Calculated properties

hexagonal TaAlB4 (space group P6/mmm); MACE-MPA-0 (machine-learned potential); shear modulus (Hill average) 118.2 GPa; Young's modulus (Hill average) 308.5 GPa; elastic constant C11 566.7 GPa; elastic constant C12 169.8 GPa; elastic constant C13 172.8 GPa; elastic constant C33 304.4 GPa
GaAl5PAs5 (space group P3m1), -2.4% biaxial strain in the (0001) plane; r2SCAN; energy relative to the unstrained cell 15.31 meV/atom; mean in-plane stress, positive in tension -4.711 GPa
orthorhombic ordered CdS0.6Te0.4 (space group Imm2); HSE06; theoretical band gap 1.10 eV [experimental value: CdS0.6Te0.4 (alloy): optical gap 1.54 eV (film, direct allowed transition, Tauc plot)]
tetragonal Co3CuAl2 (space group P4mm), biaxial ε∥ = +1.5%, (001) plane; r2SCAN; lowest optical phonon at the zone centre (negative if imaginary) 139.3 cm⁻¹
orthorhombic CdHfO3 (space group Cmcm); mBEEF; theoretical smallest direct gap 3.240 eV
BaSiS3 (space group C2/m); SevenNet-0+D3(BJ) (machine-learned potential) (remark: without LO-TO splitting); highest zone-center phonon frequency 538 cm⁻¹
Ca2TeO (space group P4/mmm); PBEsol0; theoretical band gap 3.14 eV
trigonal PdAg2 (space group P-3m1), lattice fixed to that of PdZn2; r2SCAN; theoretical band gap 0.00 eV
tetragonal W2GaP (space group P4mm); SOGGA11; density of states within about 0.2 eV of the Fermi level 0.256 states/eV per atom; mean Fermi velocity 3.856 10⁵ m/s
triclinic ordered Ta0.5Nb0.5WMo4 (space group P-1), biaxial ε∥ = +2.4%, (100) plane; r2SCAN; longest distance from Ta to its first shell of neighbours 2.844 Å; strain normal to the (100) plane -2.135 %
Sr2BiTaO6 (space group C2/m); PBEsol; formation energy -2.61 eV per atom
monoclinic CuCdI3 (space group C2/m); r2SCAN+D3(BJ) (remark: doubtful); mean electron effective mass 0.49 electron masses
CaMg2PAs (space group P3m1); vdW-DF3-opt1; elastic constant C33 95.91 GPa; elastic constant C44 46.03 GPa; Poisson's ratio (Hill average) 0.209; longitudinal speed of sound in a polycrystal 6.191 km/s; transverse speed of sound in a polycrystal 3.755 km/s; elastic Debye temperature 440.8 K
MgScV2N (space group P4/mmm); PBEsol; volume 13.9 Å³ per atom
rhombohedral Ta2PtAl3 (space group R-3m), lattice fixed to that of Ta2CoAl3; r2SCAN; resistivity times mean free path, ρλ (along c) 14.29 10⁻¹⁶ Ω m²
hexagonal TiPdSi (space group P-62m); PBEsol; volume 14.5 Å³ per atom
YNbO4 (space group C2/m); r2SCAN+D3(BJ)-ATM (remark: doubtful: it includes the strain energy of another functional's geometry); formation energy -3.36 eV per atom
tetragonal RbNaOsO4 (space group I-4); r2SCAN (remark: without LO-TO splitting); highest zone-center phonon frequency 900 cm⁻¹
KRbLaYTe2S2 (space group P2/m); r2SCAN; volume 34.1 Å³ per atom
rhombohedral Pd2NiIn4 (space group R-3m); PBEsol; lowest optical phonon at the zone centre (negative if imaginary) 74.09 cm⁻¹
orthorhombic ordered Ga0.5Al0.5BSb2 (space group Amm2); HSEsol; theoretical smallest direct gap 0.519 eV
orthorhombic ordered In0.4Ga0.6As (space group Imm2); PBEsol; shear modulus (Hill average) 34.81 GPa; Young's modulus (Hill average) 88.04 GPa; Poisson's ratio (Hill average) 0.265; Vickers hardness (empirical estimate) 5.256 GPa; longitudinal speed of sound in a polycrystal 4.466 km/s; transverse speed of sound in a polycrystal 2.526 km/s
monoclinic N (space group C2/c), +2% [001] uniaxial strain, lateral dimensions fixed; PBEsol+D3 (remark: doubtful: it relaxed to a cell whose proportions differ from the given one's by over 8%); theoretical band gap 6.46 eV [experimental value: N2 (Pa-3): optical gap 8.5 eV (film, 6 K, VUV absorption)]
tetragonal TaIr2Cu (space group I4/mmm); BLYP; density of states within about 0.2 eV of the Fermi level 0.529 states/eV per atom; mean Fermi velocity 5.291 10⁵ m/s
Mn2FeAl3 (space group P4/mmm); r2SCAN (remark: doubtful: it relaxed to a cell whose proportions differ from the given one's by over 8%; without LO-TO splitting); highest zone-center phonon frequency 346 cm⁻¹
tetragonal SrZnSi2N4 (space group I-4); PET-OMAD-S+D3(BJ) (machine-learned potential); formation energy -1.09 eV per atom
orthorhombic ordered Sn0.5Ge0.4Si0.1 (space group Imm2), pressure: 2 GPa; PET-OMat-S (machine-learned potential); volume 28.3 Å³ per atom
tetragonal BaScGaTe4 (space group P-42m); HSE06; theoretical smallest direct gap 2.540 eV
rhombohedral PbZnSeTe (space group R3m); PBEsol; hole mass (harmonic mean over directions) 0.336 m_e
monoclinic IrAl3 (space group P2/c); HISS; theoretical band gap 0.00 eV
orthorhombic Ba2SeS2 (space group Cmc2_1); SevenNet-l3i5 (machine-learned potential); transverse speed of sound in a polycrystal 1.621 km/s; elastic Debye temperature 172.2 K
NaGaH4 (space group F-43m); PBEsol; hole mass (harmonic mean over directions) 0.705 m_e; shear modulus (Hill average) 9.20 GPa; Young's modulus (Hill average) 22.80 GPa; elastic constant C11 24.95 GPa; elastic constant C12 9.40 GPa